monoclinic B3AlP2As2 (space group Cm, No. 8)
functional: vdW-DF-C09
remark: doubtful: the gap is so narrow that the bands may be crossed or inverted
calculated smallest direct gap: 0.635 eV

orthorhombic barium nickel tetrafluoride (space group Cmc2_1, No. 36), +1.5% [100] uniaxial strain
functional: DFT-PBEsol
remark: doubtful
calculated band gap: 0.71 eV

tetragonal SrCaRu2O6 (space group P4/mmm, No. 123), under 8 GPa pressure
functional: DFT-PBEsol
change in volume: -3.725 %

WMo3 (space group P2/m), +3% biaxial strain in the (001) plane, other dimensions held
functional: DFT-PBEsol
density of states within about 0.2 eV of the Fermi level: 0.590 states/eV per atom
energy relative to the unstrained cell: 52.32 meV/atom
mean in-plane stress, positive in tension: 17.16 GPa

trigonal ordered Si0.5Ge0.5 (space group P-3m1, No. 164), under biaxial strain of +1.5% in the (0001) plane
functional: DFT-PBE
volume: 22.6 Å³ per atom

cubic AlB3P4 (space group P-43m, No. 215)
functional: AM05
Poisson's ratio (Hill average): 0.198
Vickers hardness (empirical estimate): 15.41 GPa
longitudinal speed of sound in a polycrystal: 9.947 km/s
transverse speed of sound in a polycrystal: 6.102 km/s
elastic Debye temperature: 834.3 K

tetragonal tin(IV) oxide (space group P4_2/mnm, No. 136), same cell size and shape as WO2
functional: RPBE
calculated band gap: 1.59 eV
measured: unstrained SnO2 (P42/mnm): band gap = 3.59 eV

tetragonal Pb2HfZrO6 (space group I4mm, No. 107), under 5 GPa pressure
functional: optB88-vdW
volume: 14.2 Å³ per atom

monoclinic FeCo2 (space group C2/m, No. 12)
functional: DFT-PBEsol
net moment: 1.89 μB per atom

monoclinic Ti2Sn2S5Se3 (space group Pm, No. 6), -0.8% [100] uniaxial strain
functional: r2SCAN+D3(BJ)
longest distance from Sn to its first shell of neighbours: 2.662 Å
mean transverse strain: 0.266 %

orthorhombic ordered Ge0.125Si0.875 (space group Amm2, No. 38), +1% biaxial strain in (100), no Poisson relaxation
functional: GFN1-xTB (tight binding)
energy relative to the unstrained cell: 2.643 meV/atom
mean in-plane stress, positive in tension: 1.849 GPa

hexagonal LaFe5 (space group P6/mmm, No. 191)
functional: DFT-PBEsol
net moment: 1.60 μB per atom

γ-Si3N4 (space group Fd-3m)
functional: DFT-PBE
energy relative to the I-43d structure: 41.40 meV/atom

Al2InGaO6 (space group P-6m2)
functional: MACE-MPA-0 (machine-learned potential)
remark: without LO-TO splitting
top optical phonon: 829 cm⁻¹

plumbous bromide, sheet, isotropic in-plane strain of +1.2%
functional: MS2
electron affinity: 4.16 eV

orthorhombic AlB5N5P (space group Amm2, No. 38)
functional: PBE+D3(BJ)
remark: doubtful
hole mass (harmonic mean over directions): 0.424 m_e

cubic Na3NbS4 (space group P-43m, No. 215)
functional: DFT-PBEsol
volume: 40.3 Å³ per atom

InGaAlN3 (space group P3m1)
functional: PET-OMAD-S+D3(BJ) (machine-learned potential)
volume: 12.2 Å³ per atom

trigonal ordered Cd0.5Zn0.5O (space group P3m1, No. 156)
functional: SevenNet-l3i5 (machine-learned potential)
remark: without LO-TO splitting
top optical phonon: 524 cm⁻¹

trigonal MgZn5O6 (space group P31m, No. 157), under biaxial strain of -1.5% in the (0001) plane
functional: DFT-PBE
strain normal to the (0001) plane: 1.387 %

trigonal Li2AlGa2As (space group P3m1, No. 156), under biaxial strain of +3% in the (10-10) plane
functional: RPBE
density of states within about 0.2 eV of the Fermi level: 0.193 states/eV per atom

α-NaVO2
functional: DFT-PBEsol
remark: not the ground state
net moment: 0.50 μB per atom

orthorhombic Ca3GeS (space group Imma, No. 74), -1.5% [010] uniaxial strain
functional: DFT (LDA)
energy relative to the unstrained cell: 1.013 meV/atom
uniaxial stress, positive in tension: -0.815 GPa

tetragonal Cd3SeTe2 (space group I-4m2, No. 119), -1.2% [100] uniaxial strain
functional: DFT-PBE
hole mass (harmonic mean over directions): 0.115 m_e
energy relative to the unstrained cell: 0.611 meV/atom
uniaxial stress, positive in tension: -0.477 GPa